| Crystal | Space group | System | Functional | Result | observed |
|---|---|---|---|---|---|
| CsTbTeCl2 | Pnma, No. 62 | - | r2SCAN+rVV10 | volume 34 Å3/atom | - |
| Ba3Sn2(BO3)3Br | C2221, No. 20 | - | r2SCAN+rVV10 | bulk modulus 48 GPa | - |
| tetragonal hafnium dioxide | - | - | r2SCAN meta-GGA | ρ 10.50 g/cm3; cohesive energy per atom 7.77 eV per atom | HfO2 (phase not stated): density 10.108 g/cm³ (X-ray diffraction), cohesive energy 7.815 eV per atom (heats of formation) |
| Cu2SiSe3 | Cc, No. 9 | - | HSE06 hybrid DFT | calculated direct band gap 1.01 eV; calculated band-gap energy (incl. SOC) 0.98 eV | - |
| TlCuMg24Cd6S32 | P-43m, No. 215 | - | r2SCANh | volume 23 Å3/atom | - |
| BeSiN2 | P-4m2 | interstitial F | r2SCAN, against HSE06's band edges | EC − ED 2.87 eV; acceptor energy level EA measured from the top of the valence band 1.92 eV; distance of the deepest charge transition level from the closer band edge 1.92 eV | - |
| Sr5O(PO4)3 | P63/m, No. 176 | - | r2SCAN meta-GGA | bulk modulus 82 GPa | - |
| cubic potassium bismuthate | Pn-3, No. 201 | - | r2SCAN meta-GGA | volume 17 Å3/atom | - |
| NbS2I2 | C2/m, No. 12 | - | r2SCAN+D4 | bulk modulus 19 GPa | - |
| Ag2GaBO4 | Pc, No. 7 | elements: metals | r2SCAN meta-GGA | lowest energy change on exchanging the positions of two dissimilar atoms 1.09 eV | - |
| Sc4GaS5 | R-3m, No. 166 | - | r2SCAN meta-GGA | magnetization M 0.0 μ_B/atom | - |
| MgCd2BeTe4 | I-4, No. 82 | - | r2SCAN+rVV10 | volume 31 Å3/atom | - |
| CaLaGe3(131) surface | Cmcm, No. 63 | - | r2SCAN meta-GGA | surface energy 0.6 J m⁻² | - |
| TaNb2Bi | I4/mmm, No. 139 | - | r2SCAN meta-GGA | calculated energy gap 0.0 eV | - |
| Rb2HgF4 | Cmce, No. 64 | - | r2SCAN+rVV10 | volume 20 Å3/atom | - |
| MgRuGa2 | Fm-3m | - | r2SCAN meta-GGA | formation energy per atom -0.2 eV per atom | - |
| MgCr2Pt9 | P4/mmm | - | r2SCAN meta-GGA | formation energy per atom -0.4 eV per atom | - |
| Zr10Pb3B16 | P3m1, No. 156 | - | r2SCAN meta-GGA | ρ 7.64 g/cm3; energy relative to competing phases 35 meV atom⁻¹; cohesive energy per atom 6.57 eV per atom; N(EF) 0.20 per eV per atom | - |
| BiHf7O16 | P1, No. 1 | - | HSE06 hybrid DFT | calculated band-gap energy (incl. SOC) 1.38 eV | - |
| KCuTe | P213 | - | DFT (PBEsol) | volume 28 Å3/atom | KCuTe (P63/mmc): volume 28.57 Å³/atom (diffraction) |
| RhTa2F12·2H2O | P-1, No. 2 | - | r2SCAN+rVV10 | magnetization M 0.0 μ_B/atom | - |
| KSiTe2 | P-421c, No. 114 | - | DFT (PBEsol) | formation energy per atom -0.5 eV per atom | - |
| diarsenic pentoxide | C2/c, No. 15 | - | HSE06 hybrid DFT | calculated energy gap 3.9 eV | - |
| K2Ca(SO4)2 | R-3m, No. 166 | ion: Mn2+, site: Ca | r2SCAN+U, scaled to measurement | Eem(Mn²⁺) from r²SCAN+U 2.21 eV | - |